DFT results

compound, symmetry, case, functional, remark, result, expt.
Al₂MnCu(110) surface, P4/mmm, 8.0 Å thick film, PBE, -, net spin moment 0.69 μ_B/atom, -
cobaltous iodide, P3̄m1, "sheet, 1-layer-thick film", LDA, -, workfunction 4.76 eV, -
FePd, P63/mmc, -, SevenNet-0 (machine-learned potential), without LO-TO splitting, highest optical phonon frequency at Γ 236 cm-1, -
Hf₂CN, P4/mmm, -, PBE, doubtful: it includes the strain energy of another functional's geometry, alloy formation enthalpy from the Fm3̄m parent compounds HfC and HfN -67.29 meV/atom, -
CuPt-ordered InGaSb₂(112̄0) surface, -, 8.9 Å thick film, PBE, -, ionization potential 4.54 eV, -
Zn₂SeTe(112̄0) surface, P3m1, 8.4 Å thick film, HSE06@PBE, -, ionization potential 6.07 eV, -
HfTi₃N₂, Pmn2₁, -, WC, -, density of states within about 0.4 eV of the Fermi energy 0.519 states/eV per atom, -
InGaN2, P3m1, -, PBE0, -, calculated largest gap near E_F 1.937 eV; calculated energy gap between occupied and unoccupied states 1.937 eV, "In0.5Ga0.5N (alloy, wurtzite, P63mc): band gap = 1.75 eV (film, 295 K, optical absorption)"
Mo2S3Te, -, sheet, PET-OMAD-S (machine-learned potential), -, formation energy -0.78 eV atom⁻¹, -
rutile tin(IV) oxide, -, "neutral vacant O site, +3% biaxial (001) strain, 24-atom supercell, O-rich conditions", MACE-MPA-0 (machine-learned potential), -, formation enthalpy 4.28 eV, -
Cs₂ClI, R3̄m, "neutral vacant Cs site, 28-atom supercell", LDA, -, average outward relaxation of the first-neighbor shell around the defect 0.286 Å; largest displacement of a host atom 0.334 Å, -
CdZnSe₂(112̄0) surface, R3m, 12.6 Å thick film, HSE06@PBE, -, ionization potential 6.29 eV, -
SnGeO4, Cmmm, "(100) surface, 9.7 Å film", PBE, -, calculated E_gap 0.69 eV, -
LiGe₂N₃, Cmc2₁, "O incorporated on the N sublattice (4-fold site), 1-in-18 replacement", r2SCAN, -, cell parameter a 9.577 Å; b-axis length 5.530 Å; c-axis lattice parameter 5.076 Å; average distance from the dopant site to its 2 nearest neighbors 1.869 Å; per-atom volume change ΔV/V_0 1.266 %, -
ScInAl₂O₆, R3, -, PBE, -, incompressibility 173 GPa, -
FePt₂Ni(110) surface, P4/mmm, 7.7 Å thick film, PBE, -, net spin moment 1.10 μ_B/atom, -
YScInN3, I4mm, "(110) surface, 9.4 Å film", LDA, -, CBM depth below vacuum 3.22 eV, -
Al2PAs, R3m, "neutral As vacancy, under +4.5% of biaxial strain in the (0001) plane ({111} on the underlying cubic axes), 28-atom cell, from the pure elements", PBEsol, -, formation enthalpy 4.27 eV, -
CaHg, Cmmm, "In substituting for Hg, under +1% of biaxial strain in the (110) plane, 1 in 16", PBEsol, -, density of states within about 0.4 eV of the Fermi energy 0.597 states/eV per atom, -
W₂MoReS₈, Pm, "sheet, 2L", rev-vdW-DF2, -, density of states within about 0.2 eV of the Fermi energy 0.497 states/eV per atom, -
TaCo₂Al(110) surface, P4/mmm, 7.9 Å thick film, r2SCAN, doubtful: it includes the strain energy of another functional's geometry, γ_surf 2.59 J m⁻², -
GaAlAs₂(100) surface, Pmn2₁, 8.0 Å thick film, SCAN, doubtful: it includes the strain energy of another functional's geometry, γ_surf 0.79 J m⁻², -
Au, Fm-3m, "Al substituting for Au, 1 in 27", PBEsol, -, cell parameter a 4.098 Å; average distance from the dopant site to its 12 nearest neighbors 2.860 Å; per-atom volume change ΔV/V_0 -0.408 %, -
SnGe₇Se₅TeS₂, Pm, -, HSE06@PBE, -, calculated E_gap 1.12 eV, -
TiTaAl₄(010) surface, Amm2, 3.9 Å thick film, PBE, -, density of states within about 0.2 eV of the Fermi energy 1.062 states/eV per atom, -
hexagonal close-packed lutecium(0001) surface, -, 10.9 Å thick film, PBE, -, avg. NN distance r_NN 3.369 Å; distance between the top and bottom atomic planes of the slab 8.152 Å; closest atom–atom distance 3.369 Å, -
indium monoantimonide, -, -, r2SCAN, -, formation energy -0.24 eV atom⁻¹, formation enthalpy = -30.5 kJ/mol (298.15 K)
clinopyroxene magnesium metagermanate, C2/c, -, r2SCAN, -, calculated E_gap 3.35 eV, "MgGeO3 (Pbca): optical gap = 5.68 eV (polycrystal, 295 K, diffuse reflectance)"
Ca₂Mg₃In, R3̄m, "Au incorporated on the Mg sublattice, 1-in-12 replacement", PBEsol, -, density of states within about 0.4 eV of the Fermi energy 0.598 states/eV per atom, -
FePd₂Ni₄, C2/m, -, r2SCAN, -, net spin moment 0.93 μ_B/atom, -
FeAg, P4/mmm, -, PBE, -, net spin moment 1.44 μ_B/atom, -
ferroelectric lithium metatantalate, R3c, "Hf incorporated on the Ta sublattice, Hf doping level: 12.5%", BLYP, -, net spin magnetisation per cell 1 μB; largest local spin magnetic moment μ_spin 0.099 μB, -